DFT results

monoclinic RuRhCo₄ [C2/m, no. 12] was studied in r²SCAN, where its magnetization M equals 1.64 μB/atom. monoclinic PtZn₂Ag₂ [Cm, no. 8] was studied in PET-OMAD-S (machine-learned potential), where its frequency of the lowest Γ-point optical mode (negative values denote imaginary frequencies) equals 91.46 1/cm. trigonal AlSnO₃ [P-31m, no. 162] was studied in PBEsol, where its bulk elastic modulus equals 109 GPa. Within vdW-DF3-opt2, rhombohedral Se [R-3] is found to have a me* of 0.27 mₑ. Within r²SCAN, AlB2-type TaB2 [P6/mmm] (-1.5% biaxial strain in the (10-10) plane) is found to have a reflectance (589 nm) of 69.26 %, a n(589 nm) of 2.080, an Im(ñ) at 589 nm of 4.193, a n(193 nm) of 2.268 and an Im(ñ) at 193 nm of 2.064. Within r²SCAN, tetragonal Cs₂WOBr₅ [I4mm, no. 107] (remark: doubtful: a missing or small moment may come from starting with too little spin, or none) is found to have an E_form of -1.62 eV/atom. Within PBEsol, monoclinic Ba₂PbWO₆ [C2/m, no. 12] is found to have a Hill-averaged shear modulus GH of 29.28 GPa, a modulus of elasticity (Hill average) of 80.65 GPa, a Hill-averaged Poisson ratio of 0.377, a polycrystalline longitudinal sound velocity of 4.320 km s⁻¹ and a polycrystalline transverse sound velocity of 1.917 km s⁻¹. Within r²SCAN, tetragonal PbSnSe₂ [P4/mmm, no. 123] (using the PbSnS₂ cell parameters) is found to have a mean nearest-neighbour distance of 2.947 angstrom and an average Se-site bond length (6 nearest neighbors) of 2.949 angstrom. Within LDA, Li3N [P6/mmm] (+1% biaxial strain in the (0001) plane) is found to have a calculated Eg (direct) of 1.488 eV. trigonal BaIrGeO₆ [P312, no. 149] was studied in PBEsol+SOC, where its density of states N(E) averaged over approximately EF ± 0.2 eV equals 0.443 states/eV per atom, its largest on-site spin moment equals 0.678 Bohr magnetons and its highest atom-resolved orbital moment mL in absolute value equals 0.179 Bohr magnetons. Within r²SCAN, orthorhombic Ca₂LaNaSe₄ [Cmmm, no. 65] is found to have a hole effective mass mh* harmonically averaged over directions of 0.604 mₑ. monoclinic Cu₃AlGa₂Te₆ [Cm, no. 8] (ordering with Cm symmetry, 53% of pairs unlike) was studied in r²SCAN, where its calculated band gap Eg equals 0.36 eV. Within r²SCAN, Ni5AgIn9 [P31m] (+2% biaxial strain in the (0001) plane) is found to have a density of states N(E) averaged over approximately EF ± 0.4 eV of 0.315 states/eV per atom and a mean in-plane normal stress in the tension-positive convention of 3.383 GPa. Sn3SeTe2 [C2/c] (-2.4% biaxial strain in the (001) plane, other dimensions held) was studied in HSE06, where its calculated band gap Eg equals 0.00 eV. Within DD-PBE0, rhombohedral NaLiGeTeO₆ [R3, no. 146] (using the NaLiTiTeO₆ cell parameters) is found to have a calculated Eg (direct) of 6.308 eV and a median ħω of optical transitions of 12.96 eV. tetragonal RuAu₃Al₄ [P4/mmm, no. 123] was studied in MACE-MPA-0 (machine-learned potential), where its C44 equals 34.68 GPa, its Hill-averaged Poisson ratio equals 0.426, its polycrystalline longitudinal sound velocity equals 4.034 km s⁻¹, its polycrystalline transverse sound velocity equals 1.448 km s⁻¹ and its elastic Debye temperature θD equals 196.9 K. rhombohedral ZrNBr (zirconium nitride bromide) [R-3m, no. 166] was studied in rev-vdW-DF2, where its volume per atom equals 18.8 A^3/atom. In the lab, ZrNBr (Pmmn) shows a volume of 21.37 Å³/atom (diffraction). orthorhombic AgCu₂GaS₄ [Pmn2₁, no. 31] (uniaxially strained by -1% along [001]) was studied in PBEsol+DMFT, where its highest long-lived on-site d-electron moment in the paramagnetic (PM) phase equals 0.031 Bohr magnetons, its max. d-shell μ_inst equals 0.464 Bohr magnetons and its effective mass enhancement equals 1.015. Within r²SCAN, orthorhombic In₂Ga₂SbTe₃ [Imm2, no. 44] (using the Al₂In₂SbTe₃ cell parameters) is found to have a density of states N(E) averaged over approximately EF ± 0.2 eV of 0.319 states/eV per atom. Within vdW-DF3-opt2, hexagonal TiPdGe [P-62m, no. 189] is found to have a calculated band gap Eg of 0.00 eV. Pd5SnTe2 [I4/mmm] was studied in LDA, where its calculated band gap Eg equals 0.00 eV. alpha-lead dioxide (-2.4% axial strain along [100] at fixed cross-section) was studied in LDA (remark: doubtful: it relaxed to a cell whose proportions differ from the given one's by over 8%), where its calculated Eg (direct) equals 0.016 eV. InBi [P2/m] (P2/m order with 50% unlike pairs) was studied in SCAN, where its density of states N(E) averaged over approximately EF ± 0.4 eV equals 0.450 states/eV per atom. A15 tantalum was studied in PBEsol, where its Hill-averaged Poisson ratio equals 0.370, its polycrystalline longitudinal sound velocity equals 4.149 km s⁻¹, its polycrystalline transverse sound velocity equals 1.887 km s⁻¹ and its elastic Debye temperature θD equals 241.0 K. When Ta (Im-3m) is measured, the transverse speed of sound is 2036 m/s, or 2.036 km/s (293 K) and the Debye temperature is 245 K (representative value). When Ta (bcc, Im-3m) is measured, the Poisson's ratio is 0.34 (298 K) and the longitudinal speed of sound is 4100 m/s. tetragonal TiMoIrO₉ [P4mm, no. 99] was studied in SevenNet-l3i5 (machine-learned potential), where its volume per atom equals 14.2 A^3/atom. trigonal BaVSbO₆ [P312, no. 149] was studied in r²SCAN, where its calculated Eg (direct) equals 1.970 eV. monoclinic ScIn₄ [P2₁/m, no. 11] was studied in PBEsol, where its E_form equals -0.25 eV/atom. tetragonal Nb₂MoGa₂ [P4/mbm, no. 127] was studied in PET-OMAD-S (machine-learned potential), where its E_form equals -0.28 eV/atom. monoclinic Sc₄S₃Te₃ [Cm, no. 8] was studied in rev-vdW-DF2, where its calculated band gap Eg equals 0.28 eV. MgNiGaO4 [Imma] was studied in PBEsol (remark: doubtful: two programs disagree under PBEsol), where its largest on-site spin moment equals 0.727 Bohr magnetons. tetragonal Zr₃Au₂In [P4/mmm, no. 123] was studied in PET-MAD-S 1.6 (machine-learned potential), where its Hill-averaged shear modulus GH equals 31.99 GPa, its modulus of elasticity (Hill average) equals 86.95 GPa, its C11 equals 121.6 GPa, its C12 equals 88.79 GPa, its C13 equals 92.03 GPa and its C33 equals 139.9 GPa. Within r²SCAN, YLu5Ru4Ni2 [I4/mmm] is found to have a cell length a of 4.720 angstrom, a cell length c of 19.62 angstrom, a D_calc of 11.29 g cm⁻³, a mean nearest-neighbour distance of 2.845 angstrom, a shortest Lu–neighbor distance in the first coordination shell of 2.820 angstrom and a first-shell Lu bond distance (max.) of 3.337 angstrom.